optB88-vdW run on Sc3Se (I-4), (110) surface, 7.8 Å film (remark: doubtful: the result may have an error that comes from the set-up or the analysis) finished: work function Φ = 2.59 eV
HSE06+D3 run on monoclinic ScSb3Se4Te2 (Pm), ultrathin sheet, layer count 2 (remark: doubtful) finished: conduction band minimum below the vacuum level = 3.62 eV
vdW-DF3-opt2 run on tetragonal Nb3B2 (P4/mbm) finished: electronic DOS in a window of about ±0.4 eV centered on the Fermi energy = 0.330 states/eV per atom
WC run on Ba2CoWO6 (Fm-3m) finished: electronic DOS in a window of about ±0.4 eV centered on the Fermi energy = 0.329 states/eV per atom, spin polarization near E_F = -93.89 %, maximum local spin moment = 2.558 Bohr magnetons; vs measured: ordered moment = 2 μB (cubic double perovskite, rock-salt ordered, powder, for Co, 2 K, neutron diffraction)